corundum-type Ti2O3 (R-3c) by r2SCAN → average volume per atom 10.3 Å³ per atom; vs experiment: volume = 10.53 Å³/atom (diffraction)